* Hf$_{2}$CAs [P6$_{3}$/mmc]: optPBE-vdW (remark: without LO-TO splitting) highest-frequency Γ mode without LO–TO splitting 506 cm-1
* AgHgSI [Pmma], (001) plane strained biaxially by +2.4%: WC calculated band gap 1.23 eV
* C$_{10}$H$_{12}$N$_{2}$ [P2$_{1}$/c], 2 GPa: evGW@r2SCAN calculated direct band gap 6.640 eV
* L12 Ni$_{3}$Fe, (111) plane strained biaxially by +1.5%: r²SCAN mean density of states in a window of roughly ±0.2 eV centred on E$_{F}$ 0.586 states/eV per atom, mean Fermi velocity ⟨v$_{F}$⟩ 3.806 10⁵ m/s, spin polarization ratio near the Fermi energy -57.00 %, highest spin moment of any atom 3.209 μB, E$_{strained}$ − E$_{unstrained}$ 6.628 meV per atom, average in-plane stress (tensile positive) 6.367 GPa; vs experimental value: unstrained Ni3Fe (Pm-3m): ordered moment 2.97 μB (for Fe, neutron diffraction)
* C$_{28}$H$_{26}$N$_{4}$S$_{4}$ [P$\bar{1}$], 1.5 GPa: LDA (remark: doubtful: the cell isn't fully relaxed) calculated direct band gap 0.755 eV
* Ta-Pt-Co-Zn compound TaPtCoZn [F$\bar{4}$3m]: PBEsol (remark: not the ground state) calculated density 14.68 g/cm3, mean nearest-neighbour distance 2.639 angstrom, a-axis length 6.095 angstrom, average nearest-neighbor distance at the 8-coordinate Pt site 2.639 angstrom
* In$_{8}$Al$_{2}$P$_{8}$BiSb [Pm], (010) plane strained biaxially by +2%: r²SCAN (remark: doubtful: the k-mesh, or the interpolation on it, may be too coarse) minimum first-shell coordination distance d$_{min}$ of Bi 2.700 angstrom, maximum first-shell bond length around bismuth 2.936 angstrom
* Zn3Al2O6 [R3m]: rigid-ion Morse (force field) lowest optical-branch frequency at the BZ center (negative for an imaginary mode) 61.43 cm-1
* Pt-Cu-Al compound Pt$_{2}$Cu$_{3}$Al$_{5}$ [P4/mmm]: PBEsol mean density of states in a window of roughly ±0.2 eV centred on E$_{F}$ 0.271 states/eV per atom
* rubidium silver carbide RbAgC$_{2}$ [P4/mmm]: SOGGA11 (remark: doubtful: it relaxed to a cell whose proportions differ from the given one's by over 8%) c$_{33}$ 175.3 GPa, c$_{44}$ 2.01 GPa, ν$_{VRH}$ 0.288
* D03 Fe$_{3}$Si, uniaxially strained by +2.4% along [001]: PBEsol net magnetization 1.20 μB/atom; vs experimental value: unstrained Fe3Si (DO3, Fm-3m): saturation moment per atom 1.2 μB (extrapolated to 0 K)
* ordered Cs$_{0.5}$Na$_{0.5}$Br [P4/nmm]: PBEsol+D3(BJ) atomic volume 34.8 Å^3/atom
* Rb$_{2}$CuAgHfTe$_{4}$ [C222], 3 GPa: HSE06 atomic volume 30.6 Å^3/atom
* sodium lithium zinc sulfide NaLiZnS$_{2}$ [P3m1], (0001) plane strained biaxially by +1.5%: HSE12 calculated band gap 3.28 eV; vs experimental value: unstrained NaLiZnS2 (alloy, P-3m1): band gap 3.41 eV (UV-Vis transmission)
* bismuth iron aluminum oxide BiFe$_{2}$AlO$_{6}$ [P4/mmm]: r²SCAN mean density of states in a window of roughly ±0.2 eV centred on E$_{F}$ 0.298 states/eV per atom, spin polarization ratio near the Fermi energy -19.75 %, highest spin moment of any atom 3.396 μB
* Mn-Ni compound Mn$_{4}$Ni$_{5}$ [I4/mmm], (001) plane strained biaxially by -3%: MEAM (force field) (remark: not the ground state) E$_{strained}$ − E$_{unstrained}$ 13.57 meV per atom, average in-plane stress (tensile positive) -6.587 GPa
* Hf-Nb-Ga compound Hf$_{2}$NbGa [Cmcm], in the Hf$_{2}$NbAl lattice: HSE06 calculated band gap 0.00 eV
* ScMnFe2C [P4/mmm]: PET-OMat-S (machine-learned potential) c$_{44}$ 53.18 GPa, ν$_{VRH}$ 0.316, polycrystalline longitudinal elastic wave velocity v$_{l}$ 6.461 km/s, speed of sound (shear waves, polycrystal) 3.351 km/s, Debye temperature derived from elastic moduli 495.3 K
* C$_{6}$H$_{8}$Cl$_{6}$Cu$_{2}$N$_{4}$ [P$\bar{1}$]: r2SCAN+D3(BJ) (remark: not the ground state; doubtful) hole effective mass (harmonic mean over directions) 1.563 mₑ
* Pt4Co4Ga [I4/mmm]: PBEsol net magnetization 0.87 μB/atom
* monoclinic Y$_{2}$O$_{3}$, (010) plane strained biaxially by +4.5%: TPSS calculated direct band gap 4.146 eV; vs experimental value: unstrained Y2O3 (Ia-3): band gap 5.8 eV
* Al2NbVO8 [Pmma], -1.2% biaxial strain in the (001) plane: HSE06 atomic volume 11.4 Å^3/atom
* Sc-Ni-Zn compound ScNi$_{2}$Zn [P4/mmm], in the TiNi$_{2}$Zn lattice: LDA calculated band gap 0.00 eV
* Pt2NiSi3 [R3m], -1% biaxial strain in the (11-20) plane: r²SCAN out-of-plane strain normal to (11$\bar{2}$0) 1.414 %